Simulation summary

Crystal & Symmetry & Method & Magnetic polarization J [T] & lab value \\
\hline
GdI2 & R3m & r2SCAN+rVV10 & 0.85 & GdI2 (P63/mmc): saturation moment per atom 2.443 μB (powder, magnetisation) \\